DFT-PBE gives phosphorus incorporated on the sulfur sublattice (site 1 of 4) in rhombohedral Pb$_{6}$SnS$_{7}$ in R$\bar{3}$m, rhombohedral (dopant: P, 14.3%) a lattice parameter along the a axis of 4.178 Å, a unit cell dimension c of 73.21 Å, a mean dopant-site bond length (CN = 6) of 2.904 Å and a change in cell volume per atom of -1.516 %.
DFT-PBE predicts that antiperovskite trisodium oxybromide has a lattice parameter along the a axis of 4.610 Å. In experiments on it, a = 4.566 Å (295 K, powder X-ray diffraction).
DFT-PBEsol gives niobium incorporated on the zirconium sublattice in cubic ZrNi$_{4}$Zn in F$\bar{4}$3m, cubic (on 1 of 4 sublattice sites) a lattice parameter along the a axis of 6.658 Å, a mean dopant-site bond length (CN = 16) of 2.764 Å and a change in cell volume per atom of -1.040 %.
DFT-PBE predicts that trigonal PdTeSe in P3m1, trigonal has a lattice parameter along the a axis of 3.957 Å and a unit cell dimension c of 5.019 Å.
DFT-PBE gives triclinic ZnSnO$_{3}$ (zinc metastannate) in P$\bar{1}$, triclinic a lattice parameter along the a axis of 3.276 Å, a b lattice parameter of 6.175 Å and a unit cell dimension c of 6.725 Å.
DFT-PBEsol gives tetragonal YSc$_{2}$InN$_{4}$ in I$\bar{4}$m2, tetragonal a lattice parameter along the a axis of 4.623 Å, a unit cell dimension c of 9.232 Å, a ρ$_{calc}$ of 5.884 g/cm3, an average distance from each atom to its closest neighbor of 2.237 Å and a minimum atomic pair distance r$_{min}$ of 2.195 Å.
DFT-PBEsol gives arsenic incorporated on the silicon sublattice (next to 4 Si) in trigonal GeSi$_{2}$ in P3m1, trigonal (on 1 of 36 sublattice sites) a lattice parameter along the a axis of 3.899 Å, a unit cell dimension c of 9.498 Å, a mean dopant-site bond length (CN = 4) of 2.443 Å and a change in cell volume per atom of 0.028 %.
DFT-PBEsol predicts that zinc incorporated on the aluminum sublattice in rhombohedral GaAlSb$_{2}$ in R3m, rhombohedral (on 1 of 7 sublattice sites) has a lattice parameter along the a axis of 4.317 Å, a unit cell dimension c of 21.31 Å, a mean dopant-site bond length (CN = 4) of 2.599 Å and a change in cell volume per atom of -0.603 %.
DFT-PBE gives rhombohedral TiSn$_{3}$S$_{8}$ in R$\bar{3}$m, rhombohedral a lattice parameter along the a axis of 7.469 Å and a unit cell dimension c of 17.56 Å.
DFT-PBEsol predicts that a free-standing 2D crystal of Sc$_{2}$PCl$_{2}$I has a lattice parameter along the a axis of 3.704 Å, a b lattice parameter of 7.224 Å and a thickness between the outermost atoms of 8.667 Å.
DFT-PBEsol predicts that Si5Ge3 in P-43m has a lattice parameter along the a axis of 5.527 Å.
PBE+D3(BJ) gives tellurium incorporated on the iodine sublattice in orthorhombic SbSI (antimony sulfoiodide) in Pnma, orthorhombic (dopant: Te, 12.5%) a lattice parameter along the a axis of 8.430 Å, a b lattice parameter of 4.057 Å, a unit cell dimension c of 9.997 Å, a mean dopant-site bond length (CN = 2) of 3.009 Å and a change in cell volume per atom of -1.127 %.